Calculated properties

We ran r2SCAN on Mg4In5Sn2 (P2/m) and found that its volume is 24.1 Å³/atom.
We ran r2SCAN on tetragonal Y5Cu4Au (P4/mmm, #123) and found that its volume is 21.3 Å³/atom.
We ran r2SCAN+rVV10 on Rb6AuBr2Cl3 (C2/m) and found that its volume is 37.5 Å³/atom.
We ran r2SCAN on Ba2ReH7 (Fmm2) and found that its volume is 14.4 Å³/atom.
We ran r2SCAN on orthorhombic LaPdAl4 (Cmcm, #63) and found that its volume is 19.5 Å³/atom.
We ran r2SCAN on orthorhombic ZrNiPt (Cmcm, #63) and found that its volume is 15.7 Å³/atom.
When tetragonal VMn2Pd9 (P4/mmm, #123) is calculated with r2SCAN, the volume is 14.7 Å³/atom.
When orthorhombic platinum tetrafluoride (Cmce, #64) is calculated with r2SCAN+rVV10, the volume is 11.7 Å³/atom. Measurements on PtF4 (Fdd2) find a volume of 12.71 Å³/atom (293 K, diffraction).
When monoclinic HgSnBrCl (Pm, #6) is calculated with r2SCAN+rVV10, the volume is 30.7 Å³/atom.
When orthorhombic Ni6PtCu5 (Immm, #71) is calculated with r2SCAN, the volume is 11.3 Å³/atom.
We ran r2SCAN+U on monoclinic MnW(PO4)2 (P2_1/m, #11) and found that its volume is 12.2 Å³/atom.
When monoclinic BaBiO(BO3) (C2/m, #12) is calculated with r2SCAN, the volume is 15.7 Å³/atom.
When monoclinic Y4Co2Pd (Cm, #8) is calculated with r2SCAN, the volume is 23.6 Å³/atom.
We ran r2SCAN+rVV10 on trigonal Hg3PCl3 (P-3m1, #164) and found that its volume is 26.2 Å³/atom.
When monoclinic KBi(NO3)Cl3 (P2_1/c, #14) is calculated with r2SCAN, the volume is 20.7 Å³/atom. When it is measured, the volume is 20.47 Å³/atom (diffraction).
We ran r2SCAN+rVV10 on monoclinic Y6As2PTe3 (C2/m, #12) and found that its volume is 26.4 Å³/atom.
We ran r2SCAN on rhombohedral ScPd3Ga3 (R-3, #148) and found that its volume is 16.5 Å³/atom.
When rhombohedral CrNb3(PO4)6 (R3, #146) is calculated with r2SCAN+U, the volume is 14.0 Å³/atom.
We ran r2SCAN+rVV10 on orthorhombic C12H12NaO12Y (C222_1, #20) and found that its volume is 10.0 Å³/atom.
When Ti5Cr (Cmmm) is calculated with r2SCAN, the volume is 17.0 Å³/atom.
We ran r2SCAN on In2Ga2Sn (C2/m) and found that its volume is 24.2 Å³/atom.
We ran r2SCAN+U on triclinic MgMo2O2(PO4)2 (P1, #1) and found that its volume is 12.5 Å³/atom.
When tetragonal Sc3CrRu4 (P4/mmm, #123) is calculated with r2SCAN, the volume is 15.4 Å³/atom.
We ran r2SCAN on cubic V6RuPd (Pm-3, #200) and found that its volume is 13.5 Å³/atom.